Simulation summary

Formula & Space group & Case & measured & Method & Remark & Computed energy gap [eV] \\
\hline
RuTiCl6 & - & sheet & - & AM05 & - & 0.82 \\
Zr$_{2}$N$_{2}$ClBr & Pmm2 & biaxially strained by +1.6% in the (001) plane, cell otherwise fixed & - & LDA & - & 1.62 \\
hafnium zirconium vanadium nitride HfZrVN$_{3}$ & Imm2 & +2% (001) biaxial strain & - & PBE & - & 0.00 \\
lithium copper vanadium oxide LiCuVO$_{4}$ & Imma & - & optical gap = 2.15 eV (single crystal, along b, ellipsometry on cooling) & r²SCAN & - & 0.77 \\
yttrium aluminum oxide YAlO$_{3}$ & R$\bar{3}$c & external pressure of 2.5 GPa & - & PBEsol & - & 5.07 \\
WO$_{2}$Br & P4/mmm & - & - & PW91 & - & 0.00 \\
scandium niobium oxide ScNbO$_{4}$ & P$\bar{4}$m2 & external pressure of 6 GPa & ScNbO4 (P2/c): optical gap = 4.8 eV (from a fit with excitons, not a Tauc plot, at room temperature, by diffuse reflectance, on a powder) & LDA & - & 1.85 \\
ordered InSe$_{0.5}$S$_{0.5}$ & P$\bar{6}$m2 & biaxially strained by +2% in the (0001) plane, cell otherwise fixed & - & PBE0@PBE & - & 1.61 \\
scandium gallium aluminum oxide ScGaAl$_{2}$O$_{6}$ & R3 & - & - & GW (G0W0@PBE) & - & 6.48 \\
Se & P3$_{1}$21 & -1.5% (0001) biaxial strain & unstrained Se (hexagonal, P3121): band gap = 1.74 eV (300 K) & revPBE+D3(BJ) & doubtful: the gap is so narrow that the bands may be crossed or inverted & 0.12 \\
wurtzite ZnO & P63mc & on the lattice of MgO & unstrained ZnO (adamantine, P63mc): band gap = 3.3 eV (300 K) & GW (G0W0@PBE) & - & 2.11 \\
NaBaSnBiO6 & F-43m & - & - & HSE03 & - & 0.00 \\
SiWO$_{5}$ & I4mm & - & - & PBE & - & 1.66 \\
scandium aluminum nitride Sc$_{5}$Al$_{2}$N$_{7}$ & R$\bar{3}$m & - & - & SCAN & - & 0.68 \\
Cd$_{2}$BiAsS$_{6}$ & P$\bar{3}$1m & ordered, space group P$\bar{3}$1m, 67% unlike pairs & - & PBE & doubtful: the gap is so narrow that the bands may be crossed or inverted & 0.11 \\
lead titanium tin oxide Pb$_{2}$TiSnO$_{6}$ & Pmm2 & +2.4% (001) biaxial strain & - & PBEsol & - & 2.00 \\